Al2O3 (space group R-3) | SevenNet-l3i5 (machine-learned potential) | V/N: 9.2 Å³/atom [experimental value: Al2O3 (R-3c): volume = 8.47 Å³/atom (diffraction)]
GeC3Si6 (space group Cm) | DFT-PBEsol | V/N: 14.2 Å³/atom
half-Heusler NiSnZr | PW91 | V/N: 19.4 Å³/atom [experimental value: volume = 18.91 Å³/atom (diffraction)]
N4SiSnZn2 (space group Pc) | MACE-MPA-0 (machine-learned potential) | V/N: 12.3 Å³/atom
Cu6SSe3Te2 (space group P3m1) | MACE-MPA-0 (machine-learned potential) | V/N: 21.3 Å³/atom
AsIn4P3 (space group Amm2) | PET-MAD-S 1.6 (machine-learned potential) | V/N: 26.4 Å³/atom
GeSiSn (space group Cm) | PET-OMat-S (machine-learned potential) | V/N: 26.4 Å³/atom
GeO6SiSn (space group P1) | DFT (r2SCAN) | V/N: 14.3 Å³/atom
zinc-blende CdTe | PET-OMAD-S+D3(BJ) (machine-learned potential) | V/N: 33.0 Å³/atom [experimental value: volume = 34.01 Å³/atom (diffraction)]
fluorite-type BaCl2 | DFT-PBE | V/N: 33.6 Å³/atom [experimental value: volume = 32.95 Å³/atom (diffraction)]
O6Pb2SnTi (space group Fm-3m) | DFT (r2SCAN) | V/N: 12.8 Å³/atom
Li4SbVO6 (space group C2) | PET-OMat-S (machine-learned potential) | V/N: 9.7 Å³/atom